Simulation summary

Compound; Space group; Case; Theory; Result; experiment
L10 CoNi; -; at 10 GPa; DFT (PBEsol); "unit cell dimension a 2.395 Å; cell length c 3.486 Å; ρ 9.767 g cm⁻³; mean nearest-neighbour distance 2.395 Å; shortest bond length from Ni to its first coordination sphere 2.395 Å; maximum first-shell Ni–neighbour separation r_max 2.430 Å"; -
In8TeSeS6; Cm; -; DFT (PBE); "unit cell dimension a 10.05 Å; b-axis length 8.168 Å; cell length c 11.86 Å; ρ 4.915 g cm⁻³; mean nearest-neighbour distance 2.581 Å; cell angle beta (conventional cell) 113.9 °"; -
ordered W0.25Mo0.75S2; No. 25; +2.4% biaxial strain in the (010) plane; PBE+D3(BJ); "unit cell dimension a 3.225 Å; b-axis length 11.99 Å; cell length c 5.586 Å; ρ 5.598 g cm⁻³; mean nearest-neighbour distance 2.416 Å; shortest bond length from W to its first coordination sphere 2.413 Å"; -
NiAgCu4Al2; No. 160; +0.8% uniaxial strain along [11-20]; DFT (PBEsol); "unit cell dimension a 4.120 Å; cell length c 20.34 Å; ρ 7.853 g cm⁻³; mean nearest-neighbour distance 2.479 Å; shortest bond length from Ni to its first coordination sphere 2.460 Å; maximum first-shell Ni–neighbour separation r_max 2.952 Å"; -
potassium metaantimonate; No. 62; +2.4% biaxial strain in the (100) plane; DFT (PBEsol); "unit cell dimension a 5.559 Å; b-axis length 8.156 Å; cell length c 5.776 Å; ρ 5.297 g cm⁻³; mean nearest-neighbour distance 2.155 Å; shortest bond length from Sb to its first coordination sphere 2.007 Å"; -
SnAl2; No. 71; -; DFT (PBE); "unit cell dimension a 3.075 Å; b-axis length 3.964 Å; cell length c 10.24 Å; ρ 4.596 g cm⁻³; mean nearest-neighbour distance 2.915 Å; shortest bond length from Al to its first coordination sphere 2.834 Å"; -
YNb; Cm; -3% uniaxial strain along [100]; DFT (PBE); "unit cell dimension a 9.037 Å; b-axis length 6.126 Å; cell length c 6.010 Å; ρ 6.163 g cm⁻³; mean nearest-neighbour distance 2.880 Å; shortest bond length from Nb to its first coordination sphere 2.577 Å"; -
TmVO4; I41/amd; +2% uniaxial strain along [110]; DFT (PBE); "unit cell dimension a 7.179 Å; cell length c 6.278 Å; ρ 5.832 g cm⁻³; mean nearest-neighbour distance 1.821 Å; shortest bond length from O to its first coordination sphere 1.723 Å; maximum first-shell O–neighbour separation r_max 1.723 Å"; unstrained TmVO4 (I41/amd): a = 7.071, c = 6.261 Å
WMo2ReS8; No. 187; -; PBE+D3(BJ); "unit cell dimension a 3.147 Å; cell length c 24.00 Å; ρ 6.602 g cm⁻³; mean nearest-neighbour distance 2.400 Å; shortest bond length from Re to its first coordination sphere 2.395 Å; maximum first-shell Re–neighbour separation r_max 2.395 Å"; -
SnCr2O4; No. 40; -; PBE+U; "unit cell dimension a 8.419 Å; b-axis length 10.71 Å; cell length c 5.211 Å"; -
Y2ScAlO6; No. 187; +0.5% biaxial strain in the (0001) plane; DFT (PBEsol); "unit cell dimension a 3.527 Å; cell length c 11.66 Å; ρ 4.571 g cm⁻³; mean nearest-neighbour distance 2.009 Å; shortest bond length from Sc to its first coordination sphere 2.036 Å; maximum first-shell Sc–neighbour separation r_max 2.051 Å"; -
T2-phase sodium niobate; -; +2% biaxial strain in the (110) plane; DFT (PBE); "unit cell dimension a 5.586 Å; cell length c 4.062 Å; ρ 4.296 g cm⁻³; mean nearest-neighbour distance 2.126 Å; shortest bond length from Na to its first coordination sphere 2.612 Å; maximum first-shell Na–neighbour separation r_max 3.086 Å"; "unstrained NaNbO3 (perovskite type): density = 4.556 g/cm³ (X-ray cell volume); unstrained NaNbO3 (phase II, tetragonal, P4/mbm): a = 5.564, c = 3.943 Å (873 K)"
NaBiNb2O6; P4/mmm; at 10 GPa; DFT (PBE); "unit cell dimension a 3.954 Å; cell length c 7.993 Å; ρ 6.827 g cm⁻³; mean nearest-neighbour distance 2.137 Å; mean distance between the bismuth site and the 12 closest atoms 2.815 Å"; -
FePtNi6; No. 123; -0.5% biaxial strain in the (110) plane; DFT (PBEsol); "unit cell dimension a 3.547 Å; cell length c 7.037 Å; ρ 11.31 g cm⁻³; mean nearest-neighbour distance 2.458 Å; shortest bond length from Ni to its first coordination sphere 2.444 Å; maximum first-shell Ni–neighbour separation r_max 2.553 Å"; -
alpha-quartz silica; No. 154; -; DFT (LDA); "unit cell dimension a 4.877 Å; cell length c 5.382 Å; ρ 2.700 g cm⁻³; mean nearest-neighbour distance 1.613 Å; shortest bond length from O to its first coordination sphere 1.613 Å; maximum first-shell O–neighbour separation r_max 1.619 Å"; a = 4.913, c = 5.405 Å (α-quartz), density = 2.65 g/cm³ (α-quartz (low quartz))
ordered Hf0.5Zr0.25Ti0.25O2; No. 3; -; DFT (PBE); "unit cell dimension a 5.595 Å; b-axis length 5.601 Å; cell length c 5.922 Å; ρ 6.330 g cm⁻³; mean nearest-neighbour distance 2.018 Å; cell angle beta (conventional cell) 118.1 °"; -
CaMnSSe; No. 8; -; DFT (PBEsol); "unit cell dimension a 6.768 Å; b-axis length 3.879 Å; cell length c 6.670 Å; ρ 4.158 g cm⁻³; mean nearest-neighbour distance 2.665 Å; cell angle beta (conventional cell) 110.0 °"; -
sinoite (disilicon dinitride oxide); -; +2.4% uniaxial strain along [010]; DFT (PBE); "unit cell dimension a 8.908 Å; b-axis length 5.681 Å; cell length c 4.885 Å; ρ 2.692 g cm⁻³; mean nearest-neighbour distance 1.677 Å; shortest bond length from N to its first coordination sphere 1.735 Å"; "Si2N2O (Cmc21): a = 8.891, b = 5.478, c = 4.83 Å (diffraction, on the paper's own axes); unstrained Si2N2O (Cmc21): density = 2.8 g/cm³ (theoretical (fully dense) density)"
ZrCr6Ga2Al4; Immm; -; DFT (PBE); "unit cell dimension a 5.014 Å; b-axis length 8.578 Å; cell length c 8.721 Å"; -
8H-silicon carbide; -; +0.8% uniaxial strain along [1-100]; DFT (PBE); "unit cell dimension a 3.113 Å; cell length c 20.23 Å; ρ 3.153 g cm⁻³; mean nearest-neighbour distance 1.898 Å; shortest bond length from C to its first coordination sphere 1.897 Å; maximum first-shell C–neighbour separation r_max 1.905 Å"; "unstrained SiC (4-layer polytype, P63mc): density = 3.19 g/cm³ (ceramic, sintered, mixed 4H/6H, powder with 0.22 wt% O); unstrained SiC (8H1 (ccch stacking), P63mc): a = 3.079, c = 20.147 Å"
TaWCrC; P-3m1; -1.2% uniaxial strain along [0001]; DFT (LDA); "unit cell dimension a 2.983 Å; cell length c 12.96 Å; ρ 14.25 g cm⁻³; mean nearest-neighbour distance 2.247 Å; shortest bond length from Cr to its first coordination sphere 2.579 Å; maximum first-shell Cr–neighbour separation r_max 2.983 Å"; -
ordered Hf0.5Ti0.5NbCN; No. 156; -; DFT (r2SCAN); "unit cell dimension a 3.073 Å; cell length c 10.70 Å; ρ 8.811 g cm⁻³; mean nearest-neighbour distance 2.203 Å; shortest bond length from Hf to its first coordination sphere 2.235 Å; maximum first-shell Hf–neighbour separation r_max 2.275 Å"; -
GaAlSb2; P3m1; +1.5% uniaxial strain along [11-20]; DFT (PBEsol); "unit cell dimension a 4.328 Å; cell length c 21.36 Å; ρ 4.845 g cm⁻³; mean nearest-neighbour distance 2.656 Å; shortest bond length from Al to its first coordination sphere 2.658 Å; maximum first-shell Al–neighbour separation r_max 2.682 Å"; -
LiBiGe2O6; P4/mmm; -; DFT (PBE); "unit cell dimension a 3.774 Å; cell length c 7.675 Å; ρ 6.946 g cm⁻³; mean nearest-neighbour distance 2.035 Å"; -
Fe2AlB2 MAB phase; -; -1.6% biaxial strain in the (001) plane; DFT (PBE); "unit cell dimension a 2.868 Å; b-axis length 10.85 Å; cell length c 2.889 Å; ρ 5.923 g cm⁻³; mean nearest-neighbour distance 1.991 Å; shortest bond length from Al to its first coordination sphere 2.231 Å"; Fe2AlB2 (Cmmm): a = 2.924, b = 11.033, c = 2.87 Å (polycrystal, on the paper's own axes)
Ga2BAl3N6; No. 157; -1% biaxial strain in the (0001) plane; DFT (PBEsol); "unit cell dimension a 5.224 Å; cell length c 4.923 Å; ρ 4.499 g cm⁻³; mean nearest-neighbour distance 1.762 Å; shortest bond length from Ga to its first coordination sphere 1.939 Å; maximum first-shell Ga–neighbour separation r_max 1.963 Å"; -
ZrPtS4; No. 10; +1% uniaxial strain along [001]; PBE+D3(BJ); "unit cell dimension a 5.605 Å; b-axis length 3.607 Å; cell length c 5.891 Å; ρ 5.786 g cm⁻³; mean nearest-neighbour distance 2.452 Å; shortest bond length from S to its first coordination sphere 2.422 Å"; -
ordered Sn0.25Si0.25Ge0.5; No. 25; at 1 GPa; DFT (PBE); "unit cell dimension a 4.138 Å; b-axis length 4.171 Å; cell length c 5.884 Å; ρ 4.775 g cm⁻³; mean nearest-neighbour distance 2.506 Å; shortest bond length from Ge to its first coordination sphere 2.464 Å"; -
Zr2NiZnGe2; No. 71; -1.6% biaxial strain in the (010) plane; DFT (PBEsol); "unit cell dimension a 3.653 Å; b-axis length 3.879 Å; cell length c 13.32 Å; ρ 7.951 g cm⁻³; mean nearest-neighbour distance 2.576 Å; shortest bond length from Ni to its first coordination sphere 2.480 Å"; -
NaMoS3; No. 221; at 3 GPa; DFT (LDA); "unit cell dimension a 4.614 Å; ρ 3.636 g cm⁻³; mean nearest-neighbour distance 2.498 Å; shortest bond length from S to its first coordination sphere 2.307 Å; maximum first-shell S–neighbour separation r_max 2.307 Å; dilatation ΔV/V -2.849 %"; -
AuCu; No. 187; -; DFT (PBE); "unit cell dimension a 2.859 Å; cell length c 4.334 Å; ρ 14.10 g cm⁻³; mean nearest-neighbour distance 2.724 Å; closest interatomic contact involving gold 2.724 Å"; AuCu (tetra-auricupride, P4/mmm): density = 15.03 g/cm³
Mg2Cu; No. 180; -; DFT (PBEsol); "unit cell dimension a 5.218 Å; cell length c 13.46 Å; ρ 3.520 g cm⁻³; mean nearest-neighbour distance 2.673 Å"; -